[MACE-MPA-0 (machine-learned potential)] Sr3La3Si4 [C2], neutral Sr-on-La antisite (Sr(La)) (site 1 of 2), supercell size: 30 atoms, reference: pure elements: formation energy = 0.57 eV
[rVV10] PbO [P63mc]: mean electron effective mass = 0.53 electron masses
[DFT-LDA] V2Te3 [R-3c]: density of states within about 0.4 eV of the Fermi level = 0.759 states/eV per atom, largest spin moment on one atom = 1.797 μB
[MS1] 4H-SiC [P63mc], Ni substituting for Si (site 2 of 2), 1 in 16 (remark: doubtful: it includes the strain energy of another functional's geometry): substitution energy = 4.17 eV
[DFT (r2SCAN)] Ti4Pd4Au3 [I4/mmm]: volume = 16.0 Å³ per atom
[r2SCAN+rVV10] MnFe4Co [P3m1], neutral Mn-on-Fe antisite (next to 3 Co, 6 Fe and 3 Mn), 54-atom cell, from the pure elements: formation energy = -0.30 eV
[rVV10] Al6P5As [C222], Ge dopant on an Al site (Ge(Al)) (next to 4 P), 4.17% Ge substitution (remark: doubtful): net spin moment of the cell = 0.003 μB, largest spin moment on one atom = 0.000 μB
[SCAN0] MgCd2SSe2 [Cmc2_1]: theoretical widest gap near the Fermi level = 3.410 eV, theoretical gap between filled and empty levels = 3.410 eV
[DFT (PBEsol)] TaTiNb2Zn12 [I4/mmm]: bulk modulus = 136 GPa
[DFT (PBEsol)] Hf2InN [R3m]: elastic Debye temperature = 360.6 K
[WC] ZnP2 [Pna2_1], (100) facet, film thickness 4.6 Å: electron affinity = 3.45 eV
[DFT (r2SCAN)] Ta2Co2Al [P4/mbm], Ga dopant on an Al site (Ga(Al)), site fraction 1/6: density of states within about 0.4 eV of the Fermi level = 0.559 states/eV per atom
[BLYP] PtIn2 [Fm-3m], Pd substituting for In, 1 in 16 (remark: doubtful): density of states within about 0.4 eV of the Fermi level = 0.378 states/eV per atom
[BEEF-vdW] Ta8Ru [I4/mmm], (110) surface, 13.8 Å film: work function = 5.00 eV
[r2SCAN+rVV10] SnGe3SeTe3 [Pm], Pb dopant on a Sn site (Pb(Sn)), site fraction 1/4: theoretical widest gap near the Fermi level = 0.482 eV, theoretical gap between filled and empty levels = 0.482 eV
[WC] Ba2MgP2 [Cmc21]: mean electron effective mass = 0.42 electron masses
[DFT (PBEsol)] CdMg2S2Se [Cm]: volume = 24.4 Å³ per atom
[hybrid DFT (HSE06)] LaYS3 [P2_1/m], (110) facet, film thickness 10.6 Å: theoretical smallest direct gap = 2.404 eV
[DFT (r2SCAN)] Y5PtZn4 [P4/mmm]: lattice constant a = 3.559 Å, lattice constant c = 17.61 Å, density = 6.712 g/cm³, mean distance to the nearest neighbour = 3.053 Å, shortest distance between two atoms = 3.016 Å
[DFT (r2SCAN)] MgLa2Ir3Ge4 [C222], Sb dopant on a Ge site (Sb(Ge)) (site 1 of 3), site fraction 1/12: substitution energy = 0.38 eV
[DFT (r2SCAN)] V2MoAu [P4/nmm], (101) surface, 9.0 Å film: mean distance to the nearest neighbour = 2.576 Å, distance between the film's outermost nuclei = 8.211 Å, shortest distance between two atoms = 2.401 Å
[DFT-LDA] IrGe4 [P3_121], Bi dopant on a Ge site (Bi(Ge)) (site 2 of 3), site fraction 1/24: density of states within about 0.4 eV of the Fermi level = 0.225 states/eV per atom
[DFT (r2SCAN)] SrCa3Pd4Ag4 [Pmm2]: volume = 20.5 Å³ per atom
[DFT-LDA] In6NPAs4 [Pm], neutral As self-interstitial (As(i)), supercell of 24 atoms: theoretical gap between filled and empty levels = 0.000 eV
[DSH] β-GaSe [P6_3/mmc], Au dopant on a Ga site (Au(Ga)), site fraction 1/16: theoretical widest gap near the Fermi level = 0.774 eV [observed: undoped GaSe (P63/mmc): band gap 2.0 eV]
[MACE-MPA-0 (machine-learned potential)] RuRhNi2Al4 [P4/mmm], Co substituting for Ru, 1 in 4: substitution energy = 0.45 eV
[DFT (PBEsol)] LiFeN [Pmn21], (100) surface, 7.1 Å film: net magnetic moment = 0.21 μB per atom
[DFT (r2SCAN)] Ba2Ag3Al4Sn [P-4m2]: lattice constant a = 4.617 Å, lattice constant c = 11.37 Å
[r2SCAN+rVV10] Pt7Cu [Fm-3m], Au dopant on a Pt site (Au(Pt)) (next to 12 Pt), site fraction 1/28: density of states within about 0.4 eV of the Fermi level = 1.076 states/eV per atom
[DFT (r2SCAN)] Cd2OSe [Cmc2_1], (100) facet, film thickness 7.5 Å: electron affinity = 4.46 eV
[hybrid DFT (HSE06)] ZnSnAsSb [Cc], (010) surface, 4.3 Å film: mean distance to the nearest neighbour = 2.533 Å, distance between the film's outermost nuclei = 2.713 Å, shortest distance between two atoms = 2.432 Å
[RPA@r2SCAN] W2Ru2Cu3Ni [Fmmm]: formation energy = 0.23 eV per atom